Simulation summary

ordered In₀.₅Ga₀.₅Se₀.₅Te₀.₅, selenium-site bismuth in a sheet, substitution level 1/9 / PBEsol+D3(BJ) (remark: doubtful) / work function 5.37 eV
Sr3Ca4, (101) film, about 9 Å thick ({710} on the underlying cubic axes) / DFT-HSE06 (remark: doubtful: this k-mesh is coarse for a metal) / work function 2.71 eV
NbWMo, (110) film, approximately 8 Å in thickness, {10-10}-oriented in the parent hexagonal frame, tantalum in place of the outermost tungsten / DFT (LDA) / work function 4.04 eV
Co₂ZnSi (P4/mmm), (110) facet, 15.2 Å thick film / DFT-r2SCAN / work function 4.89 eV
FeSi2 (P4/mmm), (001) surface, 20.4 Å film / DFT (LDA) / work function 5.65 eV; vs experiment: FeSi2 (Cmce): work function 4.7 eV (film, ultraviolet photoelectron spectroscopy)
Pd₆Zn₂B, (111) film, thickness ≈ 9 Å, indices referred to the ordered cell, Rh substituted for the outermost Pd / HSE12s / work function 4.71 eV
Co₂Pt₂Ni₃ (R3̄m), (112̄0) facet, 6.5 Å thick film / DFT-PBEsol / work function 4.84 eV
ScHfIr₂ (P4/mmm), (110) facet, 6.6 Å thick film / DFT-r2SCAN / work function 4.34 eV
PtNi₂ (C2/m), (010) facet, 7.3 Å thick film / DFT-HSE06 (remark: doubtful) / work function 4.57 eV
Ti₄Mo (I4/m), (101) facet, 8.7 Å thick film / DFT-r2SCAN / work function 3.64 eV
NbTe2, In substituting for Nb in a sheet, 1 in 12 / r2SCAN+rVV10 / work function 5.22 eV
ordered Mg₀.₅Zn₀.₅La (P4/mmm), (110) facet, 10.7 Å thick film / DFT-PBEsol / work function 2.96 eV
V₃Mo (Fm3̄m), (110) facet, 4.2 Å thick film / WC / work function 4.25 eV
Pt₃Ni (Pmmm), (110) facet, 8.8 Å thick film / DFT (LDA) / work function 5.74 eV
Np₂Ni₂In (P4/mbm), (100) facet, 7.0 Å thick film / DFT-PBEsol (remark: not the ground state) / work function 3.21 eV
NbPt6Ni2, (100) film, about 11 Å thick (on the ordered crystal's own axes), with Ir for the outermost Pt / DFT-PBEsol / work function 5.20 eV